Calculations on MgAl2ZrO6 in No. 51 (Pmma order with 67% unlike pairs) with rigid-ion Morse (force field) yield a maximum zone-centre phonon frequency ω_max of the modelled cell of 924.9 1/cm and an energy relative to the ordered Imm2 structure of 8.168 meV atom⁻¹.

Calculations on ZrWTe8 in No. 89 with PBEsol yield a ΔHf of -0.30 eV per atom.

With PBE+D3(BJ), we obtain for ZrTiSn2Se8 in No. 10 a ΔHf of -0.73 eV per atom.

As measured, GaAl2N3 (alloy, P63mc) has a band gap of 4.87 eV (film, optical transmittance and reflectance). With r²SCANh, we obtain for GaAl2N3 in No. 156 (on the lattice of InAl2N3) a calculated VBM–CBM gap of 3.36 eV.